Calculated properties

compound & space group & system & theory & remark & result & lab value \\
\hline
monoclinic WMo$_3$S$_6$Te$_2$ & #6 & - & PBE+D3(BJ) & - & crystal density 6.627 g/cc; mean distance to the closest neighbouring atom 2.452 Å; cell length a 5.557 Å; b-axis length 3.232 Å; lattice parameter c 12.83 Å; lattice parameter β (conventional cell) 90.04 degrees & - \\
rock-salt AgCl & Fm-3m & (110) surface, 9.6 Å film & r2SCAN+rVV10 & - & CBM depth below vacuum 4.31 eV & AgCl (Fm-3m): electron affinity = 3 eV \\
orthorhombic PbCd$_4$Se$_5$ & #44 & - & HSE06@PBE & - & calculated energy band gap 1.70 eV & - \\
HfC & - & (001) film, about 12 Å thick, with Nb for the outermost Hf & DFT-PBE & - & electron work function 3.71 eV & - \\
trigonal Si$_2$CGe & #156 & B$_\text{C}$ center, 1 in 9 & DFT-PBEsol & - & energy of substitution -1.44 eV & - \\
tetragonal Hf$_2$TiCN$_2$ & #107 & - & DFT-PBEsol & - & calculated energy band gap 0.00 eV & - \\
trigonal HfSSe & #164 & sheet, 3 layers & HSE03 & - & calculated energy band gap 1.13 eV & - \\
rhombohedral Ni$_3$S$_2$ & #155 & - & DFT-PBE & - & V/N 13.6 Å3/atom & volume = 13.60 Å³/atom (diffraction) \\
AgAuSSe & R3m & (11-20) surface, 8.0 Å film & PET-OMat-S (machine-learned potential) & - & surface formation energy 0.13 J/m² & - \\
orthorhombic MgZn$_2$O$_3$ & #44 & (010) face, 9.8 Å film & DFT-PBE & - & calculated energy band gap 1.72 eV & MgZn2O3 (alloy, P63mc): band gap = 3.99 eV (film, optical transmission) \\
orthorhombic TiNbSi$_4$ & #38 & - & PET-OMat-S (machine-learned potential) & - & Voigt–Reuss–Hill shear modulus 88.85 GPa; Hill Young's modulus E$_H$ 221.0 GPa & - \\
monoclinic Ge$_2$SnN$_4$ & #6 & - & DFT-PBEsol & - & V/N 13.7 Å3/atom & - \\
rhombohedral InAl$_4$Sb$_5$ & #160 & - & DFT (LDA) & - & reciprocal of the direction-averaged inverse hole effective mass 0.153 m0 & - \\
monoclinic WMoTe$_4$ & #8 & sheet, 2 layers & vdW-DF-cx & doubtful & CBM depth below vacuum 3.75 eV & - \\
CdI2-type HfSe$_2$ & - & sheet, 1 layer & WC & - & ionization energy 5.57 eV & - \\
HfTiTeSe$_3$ & - & sheet & DFT-PBE & - & mean distance to the closest neighbouring atom 2.637 Å; geometric thickness (center to center of the outermost atoms) 3.445 Å; cell length a 3.694 Å; b-axis length 6.434 Å; average distance between Se and its 3 nearest neighbours 2.618 Å; average distance between Te and its 3 nearest neighbours 2.877 Å & - \\
tetragonal WGe$_2$ & #139 & neutral H$_\text{i}$ center, 48-atom cell, W-rich & DFT-PBEsol & - & E$_{form}$ 1.00 eV & - \\
monoclinic CoCu$_3$ & #15 & - & MEAM (force field) & - & softest optical mode frequency at q = 0 (negative if unstable) 122.7 cm⁻¹ & - \\
B1 KF & - & (110) face, 15.0 Å film & DFT-PBEsol & - & ionization energy 5.64 eV & KF (Fm-3m): ionisation energy = 10.44 eV (photoelectric threshold) \\
monoclinic W$_3$Ge$_2$Si$_4$ & #12 & - & DFT-PBE & - & min. internuclear distance 2.617 Å & - \\
triclinic Zn$_4$SiGe$_3$N$_8$ & #1 & - & DFT (LDA) & - & crystal density 5.961 g/cc; mean distance to the closest neighbouring atom 1.852 Å; cell length a 5.108 Å; b-axis length 5.354 Å; lattice parameter c 6.311 Å; average distance between Ge and its 4 nearest neighbours 1.849 Å & - \\
monoclinic HfZrS$_2$Te$_2$ & #6 & neutral H$_\text{i}$ center, 24-atom cell & rev-vdW-DF2 & - & density of electronic states g(E) within roughly 0.4 eV on either side of the Fermi level 0.315 states/eV per atom & - \\
Li2Ag2Cl3Br & R3m & (11-20) surface, 9.5 Å film & DFT-PBEsol & - & ionization energy 6.24 eV & - \\
AuBr & - & sheet & DFT-HSE06 & - & CBM depth below vacuum 2.86 eV & - \\